DFT results

Rb3BrClF [P21/m, monoclinic]; r2SCAN+rVV10; average volume per atom: 32.3 Å³/atom
Ga2PtLi2 [R-3m, rhombohedral]; r2SCAN; average volume per atom: 14.1 Å³/atom
layered perovskite Ti3Ag2La2O10; r2SCAN; average volume per atom: 12.5 Å³/atom; vs experiment: volume = 12.43 Å³/atom (diffraction)
icosahedral boron arsenide (B6As); r2SCAN; average volume per atom: 9.2 Å³/atom
AlIn5 [Cm, monoclinic]; r2SCAN; average volume per atom: 25.2 Å³/atom
FeZr3Ge2 [Pnma, orthorhombic]; r2SCAN; average volume per atom: 18.6 Å³/atom
Sc4SiTe2Se [P2/m, monoclinic]; r2SCAN; average volume per atom: 23.0 Å³/atom
Sc2Y2Si2O [I4/mmm, tetragonal]; r2SCAN; average volume per atom: 19.6 Å³/atom